Simulation summary

Q: What does r²SCAN give for Mn5Fe4Al3 (#12)?
A: The maximum atomic magnetic moment μ_max is 3.53 μB, the μ0M is 2.01 T and the absolute DOS spin polarization at EF is 18 %.

Task: estimate the r²SCAN result for W4CoSi (#97).
Answer: net spin moment 0.13 Bohr magnetons per atom

Q: What does r²SCAN give for LaOsIrB2 (#15)?
A: The ΔHf is -0.72 eV/atom.

Q: What does derived from PBEsol and from the RPA on formation and cohesion (on PBE's orbitals) give for CaNiH3 (Pm-3m)?
A: The formation energy correction (RPA) is 0.16 eV/atom.

Task: estimate the r²SCAN result for U2SeS (#166).
Answer: ρ 10.29 g/cm3, energy relative to the most stable decomposition products 3 meV atom⁻¹, cohesive energy 5.70 eV/atom and electronic DOS g(EF) 0.57 per eV per atom

Task: estimate the r²SCAN result for Mn3Al (Fm-3m).
Answer: ΔHf -0.16 eV/atom

Q: What does r2SCAN+rVV10 give for Ta5VS4 (Aem2)?
A: The cell volume per atom is 17.9 Å³ per atom.

Q: What does HSE06 with spin-orbit coupling give for Ra2AcBiO6 (#148)?
A: The HSE06+SOC band gap is 3.24 eV, the HSE06 spin-splitting energy ΔE at the VBM is 0.000 meV, the αR (VBM, HSE06) is 0.00 eV Å, the CB-edge spin splitting Δc from HSE06 is 0.000 meV, the Rashba spin-orbit coupling parameter at the bottom of the conduction band in HSE06 is 0.00 eV Å and the valley splitting energy at the top of the valence band with the HSE06 hybrid functional is 0.000 meV.

Task: estimate the r²SCAN result for Re5Os2B4 (#166).
Answer: ΔHf -0.04 eV/atom

Q: What does r²SCAN give for Ca2CoGe2 (#12)?
A: The cell volume per atom is 20.9 Å³ per atom.

Q: What does r²SCAN give for YZrMn4 (F-43m)?
A: The maximum atomic magnetic moment μ_max is 3.54 μB, the μ0M is 0.00 T and the absolute DOS spin polarization at EF is 0.0 %.

Task: estimate the GGA-PBE result for CeFe4Pd11 (C2/m).
Answer: net spin moment 0.00 Bohr magnetons per atom

Task: estimate the r2SCAN+D4 result for Cd(OH)2 (#157).
Answer: cell volume per atom 10.0 Å³ per atom
Experimentally, Cd(OH)2 (Cm) has a volume of 9.85 Å³/atom (diffraction).

Q: What does r²SCAN give for K2CoCrS4 (#5)?
A: The ρ is 2.68 g/cm3, the energy relative to the most stable decomposition products is 39 meV atom⁻¹ and the cohesive energy is 3.73 eV/atom.

Q: What does r2SCAN+rVV10 give for Cu13Ti5Se16 (I-4)?
A: The ρ is 5.46 g/cm3, the energy relative to the most stable decomposition products is 29 meV atom⁻¹ and the cohesive energy is 4.23 eV/atom.

Q: What does r²SCAN give for Ti3Co3SiB2 (#189)?
A: The cell volume per atom is 11.0 Å³ per atom.

Task: estimate the r²SCAN result for KLi2H3S3 (Cm).
Answer: calculated band gap Eg 3.86 eV

Q: What does GGA-PBEsol give for CeNi2Ge2 (#139)?
A: The Hubbard-I f-to-conduction-band excitation energy is 1.4 eV.

Task: estimate the r2SCAN+rVV10 result for RbP4N7 (#62).
Answer: net spin moment 0.00 Bohr magnetons per atom

Task: estimate the r2SCAN+D4 result for N2S3ClF (#4).
Answer: ρ 2.07 g/cm3 and energy relative to the most stable decomposition products 326 meV atom⁻¹

Q: What does r²SCAN give for Gd2YH4 (#164)?
A: The energy relative to the most stable decomposition products is 29 meV atom⁻¹ and the electronic DOS g(EF) is 0.26 per eV per atom.

Task: estimate the r2SCAN+rVV10 result for Sr2SnI6 (#164).
Answer: cell volume per atom 43.9 Å³ per atom

Q: What does GGA-PBE give for Sc3Cu2Be13 (#191)?
A: The ΔHf is -0.18 eV/atom.

Task: estimate the GGA-PBEsol result for Lu2Co9Pt7 (#123).
Answer: cell volume per atom 13.4 Å³ per atom